formula & symmetry & system & functional & calculated electronic band gap [eV] & experiment \\
\hline
PtSSe & P63mc & - & revPBE0 & 1.54 & - \\
W2NbS6 & P-6m2 & - & PBEsol+DMFT & 0.00 & - \\
CuIr$_7$ & Fm$\bar{3}$m & -1% isotropic strain within the (001) plane & hybrid DFT (HSE06) & 0.00 & - \\
hexagonal Al$_4$C$_4$Si & - & -2% isotropic strain within the (0001) plane & r2SCAN-L & 1.26 & unstrained Al4C4Si (hexagonal wurtzite-type Al4C4Si, P63mc): band gap = 2.5 eV (phase modulated spectroscopic ellipsometry) \\